Compound & Symmetry & System & measured & Theory & Result \\
\hline
Ni4TiGeO8 & R3m & - & - & hybrid DFT (HSE06) & volume 10 Å³/atom \\
calcio-olivine (Ca$_{2}$SiO$_{4}$) & - & (121) surface & - & DFT (r2SCAN) & surface energy 1.2 J/m2 \\
monoclinic BiTeSe$_{4}$ & P2/m & (100) surface & - & r²SCAN+rVV10 & surface energy 0.2 J/m2 \\
NaLaTa2O7 & I-4m2 & - & - & derived from the RPA on formation and cohesion (on r²SCAN's orbitals) & formation energy per O atom by the RPA -4.91 eV \\
rhombohedral KInO$_{2}$ & R$\bar{3}$m & - & - & DFT (r2SCAN) & shear modulus 55 GPa; Young's modulus 139 GPa \\
AuBe5-type ZrNi$_{5}$ & - & (211) surface & - & DFT (r2SCAN) & surface energy 2.4 J/m2 \\
tetragonal TaMoN & P4/nmm & (001) surface & - & DFT (r2SCAN) & work function 2.7 eV \\
orthorhombic SrLa$_{2}$Y$_{2}$O$_{7}$ & Cmc2$_{1}$ & - & - & hybrid DFT (HSE06) & calculated band gap 5.8 eV \\
AlB2-type MnB$_{2}$ & - & (10$\bar{1}$1) surface & - & DFT (r2SCAN) & surface energy 1.7 J/m2 \\
TiP2S6 & Fdd2 & - & volume = 24.13 Å³/atom (diffraction) & r²SCAN+rVV10 & volume 25 Å³/atom \\
monoclinic Sc$_{6}$Bi$_{5}$Te & C2/m & - & - & DFT (r2SCAN) & density 7.43 g/cm³; energy above competing phases 9 meV/atom; cohesive energy 4.08 eV/atom; states at Fermi level 0.26 per eV per atom \\
tetragonal Na$_{4}$OBr$_{2}$ & I4/mmm & - & - & DFT (r2SCAN) & shear modulus 17 GPa; Young's modulus 43 GPa \\
BaSc2Si3O10 & P21/m & - & - & diffusion Monte Carlo on cohesion (with LDA's fixed nodes, against r²SCAN) & correction by diffusion Monte Carlo to the cohesive energy 0.00 eV per atom \\
tetragonal SrPd$_{2}$Ge$_{2}$ & I4/mmm & - & - & DFT (r2SCAN) & density 7.44 g/cm³; energy above competing phases -30 meV/atom; cohesive energy 4.28 eV/atom; states at Fermi level 0.53 per eV per atom \\
tetragonal In$_{2}$SnS & I$\bar{4}$2d & - & - & the RPA on the bulk modulus (on r²SCAN's orbitals) & bulk modulus by the RPA 47.8 GPa \\
orthorhombic FeAl$_{3}$Si$_{2}$ & Pbcn & - & - & DFT (r2SCAN) & net moment 0.0 μB/atom \\
orthorhombic CoPS & Pbca & - & CoPS (pyrite-type derivative, tetragonal): density = 5.08 g/cm³ (298 K, X-ray density) & DFT (r2SCAN) & density 5.08 g/cm³; energy above competing phases -90 meV/atom; cohesive energy 4.28 eV/atom \\
trigonal MnCo$_{3}$Ge$_{2}$ & P$\bar{3}$m1 & double counting: fixed, bands: r2scan, kelvin: 600 & - & r²SCAN+DMFT at 600 K with a fixed double counting, paramagnetic & paramagnet's gap by DMFT 0.0 eV; lasting local moment by DMFT 3.31 μB; largest instantaneous local moment along one axis by DMFT 3.51 μB \\
NiGaO3 & P-1 & - & - & r²SCAN+U & volume 9 Å³/atom \\
orthorhombic Sc$_{4}$AgAl$_{3}$ & Pmmm & - & - & DFT (r2SCAN) & bulk modulus 83 GPa \\
orthorhombic K$_{2}$LiSb & Cmcm & - & - & derived from AFQMC on cohesion (with the RPA's size correction) & correlation contribution to the cohesive energy 1.00 eV per atom \\
orthorhombic LaV$_{3}$O$_{9}$ & C222$_{1}$ & - & - & DFT (r2SCAN) & electronic permittivity by r2SCAN 3.67 \\
orthorhombic Y$_{3}$Pd & Pnma & - & - & DFT (r2SCAN) & shear modulus 19 GPa; Young's modulus 51 GPa \\
Ti2MnB2 & P4/mbm & - & - & DFT (r2SCAN) & volume 10 Å³/atom \\